First-principles data

At the MACE-MPA-0 (machine-learned potential) level, HfTi7Si8 [Pm] shows an average volume per atom of 15.1 A^3/atom.
At the GGA-PBE level, Sc3AlO6 [Cm] shows a calculated direct gap E<sub>g</sub>,dir of 3.765 eV.
At the r²SCAN level, Hf3Zr3N4O6 [Cm] (+3% uniaxial strain along [010]) shows a longest Hf–neighbour distance in the first coordination sphere of 2.270 Å and a mean transverse strain ε<sub>trans</sub> of -0.897 %.
At the DFT-LDA level, InAlPSb [P3m1] shows a ΔE<sub>f</sub> of -0.20 eV per atom.
At the r²SCAN level, germanium nitride [I-43d] (at 15 GPa) shows an average volume per atom of 10.6 A^3/atom.
According to SCAN, Hf<sub>4</sub>CN<sub>3</sub> [C2/m] (C2/m chemical order, 42% hetero-pairs) (remark: doubtful: it includes the strain energy of another functional's geometry) has a ΔE<sub>f</sub> of -1.80 eV per atom.
Experiment gives GeO2 (P3221) a volume of 13.53 Å³/atom (diffraction). At the DFT-LDA level, α-quartz germanium dioxide [P3<sub>2</sub>21] shows an average volume per atom of 12.5 A^3/atom.
According to DFT-LDA, ordered Cd<sub>0.5</sub>Zn<sub>0.5</sub>S [P3m1] ((0001) biaxial strain, ε = -4.5%) has an average volume per atom of 20.1 A^3/atom.